Task: estimate the GGA-PBEsol result for rhombohedral NaN3.
Answer: unit cell dimension a 3.637 Å, lattice constant c 15.26 Å, mass per unit volume 1.853 g/cm³ and mean distance to the closest neighbouring atom 1.512 Å
In the lab, it shows a = 3.646, c = 15.223 Å (diffraction) and a density of 1.846 g/cm³ (hexagonal, 293 K).

Q: What does r²SCAN give for trigonal LiCdSBr in P3m1, trigonal?
A: The unit cell dimension a is 4.184 Å, the lattice constant c is 6.731 Å, the mass per unit volume is 3.764 g/cm³ and the mean distance to the closest neighbouring atom is 2.468 Å.

Q: What does r²SCAN give for hexagonal Mn3Ge in P63/mmc?
A: The unit cell dimension a is 5.452 Å, the lattice constant c is 4.384 Å, the mass per unit volume is 6.988 g/cm³, the mean distance to the closest neighbouring atom is 2.687 Å, the shortest Mn–neighbor distance in the first coordination shell is 2.687 Å and the longest Mn bond length in the first coordination shell is 2.760 Å.
As measured, it has a = 5.36, c = 4.32 Å (hexagonal DO19).

Q: What does r²SCAN give for diamond-cubic Ge?
A: The unit cell dimension a is 5.675 Å, the mass per unit volume is 5.280 g/cm³, the mean distance to the closest neighbouring atom is 2.457 Å and the average distance between Ge and its 4 nearest neighbours is 2.457 Å.
Experiment gives it a = 5.657 Å (diamond cubic (cF8-C), secondary phase in Er-Li-Ge alloy, powder X-ray diffraction) and a density of 5.32 g/cm³ (fcc, 293 K).

Q: What does GGA-PBEsol give for orthorhombic Pt5Ni in Amm2, orthorhombic?
A: The unit cell dimension a is 4.556 Å, the unit-cell edge length b is 8.126 Å, the lattice constant c is 4.691 Å, the mass per unit volume is 19.78 g/cm³, the mean distance to the closest neighbouring atom is 2.695 Å and the average distance between Ni and its 12 nearest neighbours is 2.731 Å.

Q: What does r²SCAN give for tetragonal ScHfTi2Sb2 in I4mm, tetragonal?
A: The unit cell dimension a is 3.989 Å, the lattice constant c is 15.43 Å, the mass per unit volume is 7.612 g/cm³, the mean distance to the closest neighbouring atom is 2.860 Å and the average distance between Hf and its 5 nearest neighbours is 2.911 Å.

Q: What does r²SCAN give for hexagonal Sr2AgCuAs2 in P-6m2, hexagonal?
A: The unit cell dimension a is 4.407 Å, the lattice constant c is 8.462 Å, the mass per unit volume is 5.792 g/cm³ and the mean distance to the closest neighbouring atom is 2.795 Å.

Q: What does r²SCAN give for rhombohedral Hf2ZnN in R-3m, rhombohedral ((0001) plane strained biaxially by -2.4%)?
A: The unit cell dimension a is 3.137 Å, the lattice constant c is 21.05 Å, the mass per unit volume is 12.11 g/cm³, the mean distance to the closest neighbouring atom is 2.383 Å, the shortest N–neighbor distance in the first coordination shell is 2.222 Å and the longest N bond length in the first coordination shell is 2.222 Å.